| Compound | Symmetry | System | Theory | Remark | Result | observed |
|---|---|---|---|---|---|---|
| tetragonal LaIrAl3 | I4mm | (100) face, 6.4 Å film | r2SCAN | - | DOS within ~0.2 eV of E_F 0.663 states/eV per atom | - |
| tetragonal NiCu3 | I4/mmm | V_Ni (q = 0), 32-atom cell, Cu-rich | r2SCAN | - | defect formation energy 1.05 eV | - |
| cubic Sr8N4O | F-43m | - | LDA | - | electron effective mass m* 0.75 m0 | - |
| orthorhombic Sr2Au2Bi | Cmmm | (110) face, 13.5 Å film | PBEsol | doubtful | work function φ 2.66 eV | - |
| Ba3W2O9 | R-3c | - | SOGGA | - | calculated largest spacing between adjacent energy levels near the Fermi level 3.578 eV; calculated occupied-unoccupied gap 3.578 eV | - |
| monoclinic Sr2CuGe2 | C2/m | (010) face, 8.7 Å film | HSE06 | - | work function φ 2.70 eV | - |
| tetragonal Ag2HgI4 | I-42m | (101) face, 11.3 Å film | HSE06 | - | calculated smallest direct gap 2.688 eV | Ag2HgI4 (I-4): band gap = 2.45 eV (nanostructure, diffuse reflectance) |
| InGaTe3 | C2 | (100) surface, 19.1 Å film | r2SCAN | doubtful: the cell's symmetry or starting geometry may have kept it from a lower structure | valence band maximum below the vacuum level 5.42 eV | - |
| Ga4PAs3 | Pm | Se substituting for As (site 5 of 6), 1 in 12 | r2SCAN | doubtful | energy of substitution 0.70 eV | - |
| Ni6In2SnSb | P2 | Pb substituting for In (site 2 of 2), 1 in 6 | HSE12 | - | DOS within ~0.4 eV of E_F 0.337 states/eV per atom | - |
| rhombohedral AgMnSe2 | R3m | (11-20) face, 3.7 Å film | HSE06 | not the ground state; doubtful | calculated energy gap 0.70 eV | - |
| trigonal ordered SnS1.5Te0.5 | P3m1 | Se_S (site 3 of 6), 1 in 18 | r²SCAN+D3(BJ) | - | energy of substitution 0.19 eV | - |
| tetragonal Mg2LaPt2 | I4/mmm | (100) face, 8.1 Å film | r²SCAN+SOC | - | work function φ 3.48 eV | - |
| rhombohedral Si3C | R3 | Si_C (q = 0) (site 3 of 3), 48-atom cell | r2SCAN | - | maximum change in position of a host atom 0.315 Å | - |
| hexagonal BaAuO2 | P63/mmc | (11-20) face, 4.2 Å film | PBEsol | - | surface energy σ 0.38 J/m^2 | - |
| tetragonal ScZrS | P4/nmm | - | r2SCAN | - | DOS within ~0.2 eV of E_F 0.647 states/eV per atom | - |
| orthorhombic Ti2V2GaS8 | Imm2 | (110) face, 14.5 Å film | HSE06 | doubtful: it includes the strain energy of another functional's geometry | surface energy σ 0.30 J/m^2 | - |
| tetragonal NbMo4 | I4/m | Ta_Nb, 1 in 5 | r²SCAN+rVV10 | - | DOS within ~0.4 eV of E_F 0.501 states/eV per atom | - |
| LaNi2SbC | Cmcm | - | HSE06 | - | formation enthalpy -0.33 eV atom⁻¹ | - |
| tetragonal Rb2PdH2 | I4/mmm | - | PBEsol | - | electron effective mass m* 0.32 m0 | - |
| B11 TiAg | P4/nmm | Co_Ag, 1 in 16 | r²SCAN+rVV10 | doubtful: it includes the strain energy of another functional's geometry | energy of substitution 0.93 eV | - |
| tetragonal HfO2 | - | (100) face, 3.6 Å film | WC | doubtful: it includes the strain energy of another functional's geometry | surface energy σ 1.01 J/m^2 | - |
| tetragonal ScFeAl5 | P4/mmm | Sc_Al (q = 0) (12-fold site), 28-atom cell | r2SCAN | - | avg. 1NN radial relaxation around the defect (+ outward, − inward) 0.053 Å; maximum change in position of a host atom 0.068 Å | - |
| hexagonal Co3Si | P63/mmc | Be_Si, 1 in 6 | r2SCAN | doubtful: the cells may be in different spin or electronic states, so their differences needn't come from the stated change | DOS within ~0.4 eV of E_F 0.906 states/eV per atom; net spin magnetic moment per cell 24.32 μB | - |
| monoclinic NiVO4 | C2/c | (110) face, 9.0 Å film | HSE06 | - | EA 6.88 eV | - |
| orthorhombic Sr3AsSb | Pmmn | (100) face, 4.7 Å film | HSE06 | - | valence band maximum below the vacuum level 2.95 eV | - |
| CoRuNiGa3 | I4/mmm | - | PET-OMat-S (machine-learned potential) | - | average volume per atom 12.8 Å3/atom | - |
| tetragonal Sr3Ca4 | I4/mmm | (001) face, 15.1 Å film | HSE06 | - | DOS within ~0.2 eV of E_F 1.242 states/eV per atom | - |
| tetragonal Li3UO4 | I4/mmm | (100) face, 6.7 Å film | PBEsol | - | surface energy σ 0.69 J/m^2 | - |
| tetragonal SrIr2In2 | I4/mmm | (100) face, 6.7 Å film | r²SCAN+SOC | - | DOS within ~0.2 eV of E_F 0.457 states/eV per atom | - |
| La3Y2ScTe6 | C2/m | neutral Sc-on-La antisite (site 1 of 2), 36-atom cell, from the pure elements | HSE06 | doubtful: it includes the strain energy of another functional's geometry | defect formation energy 1.66 eV | - |
| rhombohedral NiSeS | R-3m | 2D form, 2 layers | rVV10 | - | calculated energy gap 0.00 eV | - |